Ge3Si (P3m1), +1% biaxial strain in the (0001) plane / r²SCAN / energy relative to the unstrained cell: 2.468 meV/atom / mean in-plane stress, positive in tension: 1.927 GPa
trigonal Si3Ge2Sn (P3m1, #156), uniaxial [0001] strain of -0.8% / PBEsol / volume: 23 Å³ per atom
tetragonal Na2Mg2AsBi (P4mm, #99) / LDA / volume: 24 Å³ per atom
rhombohedral In4NP2As (R3m, #160) / GFN1-xTB (tight binding) (remark: without LO-TO splitting) / highest zone-center phonon frequency: 403 cm⁻¹
PtAlSi (F-43m) / SG4 / volume: 16 Å³ per atom
rhombohedral CaZnAl2 (R-3m, #166) / HSE06 / elastic constant C13: 26.42 GPa / elastic constant C33: 58.64 GPa / elastic constant C44: 29.71 GPa / Poisson's ratio (Hill average): 0.224 / longitudinal speed of sound in a polycrystal: 5.481 km/s / transverse speed of sound in a polycrystal: 3.268 km/s
HfZr3P4 (Pm-3m) / PET-OMAD-S (machine-learned potential) / volume: 18 Å³ per atom
cubic BaOsO3 / PBEsol / lowest optical phonon at the zone centre (negative if imaginary): 121.0 cm⁻¹
cubic Mg2AuIn (Fm-3m, #225) / HSEsol+SOC / density of states within about 0.2 eV of the Fermi level: 0.270 states/eV per atom
monoclinic Hf2SnPbO8 (C2, #5) / PBEsol / bulk modulus: 190 GPa
chalcopyrite copper aluminum selenide, under biaxial strain of +2% in the (100) plane, other dimensions fixed / r²SCAN / lowest optical phonon at the zone centre (negative if imaginary): 66.24 cm⁻¹
trigonal Mg2Zn2S3Se (P3m1, #156) / HSE12s / calculated band gap: 3.1 eV
orthorhombic silver(I) dicyanamide (Pnma, #62), (001) biaxial strain, ε = +1% / r²SCAN / volume: 15 Å³ per atom [expt.: unstrained AgC2N3 (Pnma): volume = 14.53 Å³/atom (diffraction)]
cubic ScPtPdIn (F-43m, #216) / MACE-MPA-0 (machine-learned potential) / volume: 18 Å³ per atom
orthorhombic Tl4O4Cl2IBr (Fmm2, #42) / LDA / formation energy: -0.8 eV per atom
tetragonal Au2AgZn (P4/mmm, #123) / HSE03 / bulk modulus: 117 GPa